ordered InAs0.75P0.25 (No. 215), (001)-plane biaxial strain: +2.4% / PBE+D3(BJ) (remark: doubtful: differences from other cells or methods may come from unequal k-meshes, smearings or other settings; without LO-TO splitting) / highest Γ-point phonon frequency 287 cm⁻¹
Zr3Se4Te2 (No. 164) / rev-vdW-DF2 / DOS within ~0.2 eV of E_F 0.214 states/eV per atom
Pb2HfTiS6 (No. 25), under 6 GPa / PBEsol / m_h* (harmonic average over directions) 0.605 m₀
Mn4CoGe3 (No. 162) / PBE / total magnetic moment per atom 1.5 μ_B/atom
RuNi3Si4 (No. 6), (001)-plane biaxial strain: -0.5% / LDA / DOS within ~0.2 eV of E_F 0.228 states/eV per atom
CsPbI3 (P4/mbm), +2% biaxial strain in the (001) plane, other dimensions held / PBE / CBM effective mass 0.20 m₀
NaAgSc2Te2Se2 (No. 123), +5.4% shear, axes [110] and [001] / PBE / DOS within ~0.2 eV of E_F 0.266 states/eV per atom / elastic strain energy 4.261 meV atom⁻¹ / τ_shear 1.042 GPa
L12 Ni3Fe (Pm-3m) / TPSS / average volume per atom 11 Å3/atom; vs measured: volume 11.14 Å³/atom (diffraction)
Ca2SbPS6 (No. 225) / optB86b-vdW / DOS within ~0.2 eV of E_F 0.472 states/eV per atom
Fe6Al2C (No. 123) / PBE / formation energy from the elements -0.2 eV atom⁻¹
Sb2SeTe2, sheet, -0.5% biaxial strain in its plane / PBE / conduction band minimum below the vacuum level 4.3 eV
ZnTe (No. 186) / RPBE (remark: doubtful: it includes the strain energy of another functional's geometry) / formation energy from the elements -0.5 eV atom⁻¹; vs measured: ZnTe (F-43m): formation enthalpy -119.2 kJ/mol (experimental value from handbooks)